{"compound": "tetragonal AgNi₃Fe₂", "space_group": "P4/mmm, no. 123", "method": "PBEsol+DMFT", "long-time d-shell moment in the paramagnet (maximum over sites) [μ_B]": 2.238, "largest equal-time local magnetic moment of any d shell [μ_B]": 2.583}
{"compound": "ZnAl2SnN4", "space_group": "I-4", "system": "on the lattice of ZnGa2SnN4", "method": "DFT-r2SCAN", "mean nearest-neighbour (NN) spacing [Å]": 1.963, "average nearest-neighbor distance at the 4-coordinate Al site [Å]": 1.921}
{"compound": "wurtzite indium monoarsenide", "system": "uniaxial ε_[0001] = +1.6%, ε_⊥ = 0", "method": "LAK", "E_strain [meV/atom]": 2.497, "σ (uniaxial, tension positive) [GPa]": 1.739}
{"compound": "monoclinic ZnSn₂PbS₄", "space_group": "Cm, no. 8", "system": "ε_biax = -1.5% in the (100) plane", "method": "DFT-r2SCAN", "lattice constant a [Å]": 15.78, "b [Å]": 3.911, "length of lattice vector c [Å]": 6.794, "density ρ [g cm⁻³]": 5.232, "mean nearest-neighbour (NN) spacing [Å]": 2.479, "min. Pb–1NN distance [Å]": 2.715}
{"compound": "Ti4MoIr3", "space_group": "I4/mmm", "method": "DFT-HSE06", "remark": "doubtful: it includes the strain energy of another functional's geometry", "formation enthalpy [eV atom⁻¹]": -0.94}
{"compound": "tetragonal AlInS₂", "space_group": "I4/mcm, no. 140", "method": "DFT-PBEsol", "second-order elastic constant C33 [GPa]": 123.8, "second-order elastic constant C44 [GPa]": 25.33, "VRH Poisson's ratio": 0.228, "longitudinal sound velocity v_l (polycrystalline) [km/s]": 4.440, "S-wave velocity of the polycrystalline material [km/s]": 2.636, "θ_D^el [K]": 309.7}
{"compound": "L10 NiFe", "space_group": "P4/mmm", "system": "+1.5% uniaxial strain along [100]", "method": "DFT-r2SCAN", "length of lattice vector c [Å]": 3.501, "density ρ [g cm⁻³]": 8.461, "mean nearest-neighbour (NN) spacing [Å]": 2.505, "min. Fe–1NN distance [Å]": 2.505, "largest Fe–ligand distance in the first coordination shell [Å]": 2.554, "measured": "unstrained NiFe (P4/mmm): a = 2.533, c = 3.582 Å (diffraction); unstrained NiFe (tetrataenite, P4/mmm): density = 8.275 g/cm³ (calculated from cell)"}
{"compound": "6H-cadmium diiodide", "space_group": "P3m1, no. 156", "method": "HSE06+D3(BJ)", "cell volume per atom [Å³ per atom]": 34.1, "measured": "CdI2 (R-3m): volume = 35.47 Å³/atom (diffraction)"}
{"compound": "Ca2P", "space_group": "Pnnm", "method": "DFT-PBEsol", "average DOS within approximately ±0.2 eV of the Fermi level [states/eV per atom]": 0.916, "direction-averaged Drude plasma frequency [eV]": 2.421, "orientation-averaged ρλ product [10⁻¹⁶ Ω m²]": 22.93}
{"compound": "hexagonal ZnKP", "space_group": "P6₃/mmc, no. 194", "method": "DFT-r2SCAN", "remark": "without LO-TO splitting", "maximum zone-center phonon frequency (no LO-TO splitting) [1/cm]": 324}
{"compound": "tetragonal Al₅Ru", "space_group": "I4/mcm, no. 140", "system": "in the unit cell of CoAl₅", "method": "DFT-HSE06", "average DOS within approximately ±0.4 eV of the Fermi level [states/eV per atom]": 0.334}
{"compound": "tetragonal NaCl₂", "space_group": "I4/mmm, no. 139", "method": "mBEEF", "formation enthalpy [eV atom⁻¹]": -1.40}
{"compound": "hexagonal In₃ScO₆", "space_group": "P6̄m2, no. 187", "method": "DFT-r2SCAN", "orientationally averaged effective hole mass (harmonic average) [m0]": 1.621}
{"compound": "coesite (silicon(IV) oxide)", "system": "(010) plane strained biaxially by +1%, remaining dimensions unchanged", "method": "DFT-r2SCAN", "E_strain [meV/atom]": 1.964, "half-trace of the in-plane stress tensor (compression negative) [GPa]": 2.740}
{"compound": "monoclinic ZnSeF", "space_group": "C2, no. 5", "system": "ε_biax = +2.4% in the (001) plane", "method": "MACE-MPA-0+D3(BJ) (machine-learned potential)", "E_strain [meV/atom]": 3.556, "half-trace of the in-plane stress tensor (compression negative) [GPa]": 1.108}
{"compound": "LaAgOSe", "space_group": "P4/nmm", "method": "r²SCAN+D3(BJ)-ATM", "cell volume per atom [Å³ per atom]": 19.8}
{"compound": "rhombohedral AuPtLaAl", "space_group": "R3m, no. 160", "method": "BEEF-vdW", "calculated band gap E_g [eV]": 0.00}
{"compound": "trigonal InLiCs₂F₆", "space_group": "P3̄m1, no. 164", "method": "DFT-PBEsol", "minimum optical phonon frequency ω_min at the Γ point (imaginary modes negative) [1/cm]": 39.65}
{"compound": "Ag2SiTe3", "space_group": "Cmc21", "method": "PET-OMat-S (machine-learned potential)", "polycrystalline shear modulus in the Voigt-Reuss-Hill approximation [GPa]": 12.76, "Young's modulus (Voigt–Reuss–Hill average) [GPa]": 34.42, "VRH Poisson's ratio": 0.348, "longitudinal sound velocity v_l (polycrystalline) [km/s]": 3.146, "S-wave velocity of the polycrystalline material [km/s]": 1.518, "θ_D^el [K]": 161.2}
{"compound": "cubic PdMoHf₂", "space_group": "Fm3̄m, no. 225", "method": "RPA@r²SCAN", "formation enthalpy [eV atom⁻¹]": -0.41}
{"compound": "tetragonal Zn₃Mg₄O₇", "space_group": "I4/mmm, no. 139", "system": "ε_biax = -1.5% in the (001) plane", "method": "SCAN+rVV10", "calculated minimum direct band gap [eV]": 3.479}
{"compound": "eitelite MgNa₂C₂O₆", "method": "DD-RSH-CAM", "calculated band gap E_g [eV]": 9.92}
{"compound": "YLu3Sb2Te2", "space_group": "Cm", "method": "optB88-vdW", "remark": "doubtful: it includes the strain energy of another functional's geometry", "formation enthalpy [eV atom⁻¹]": -1.17}
{"compound": "tetragonal Zn₃Au₂Pt", "space_group": "P4/mmm, no. 123", "method": "DFT-PBEsol", "remark": "without LO-TO splitting", "maximum zone-center phonon frequency (no LO-TO splitting) [1/cm]": 195}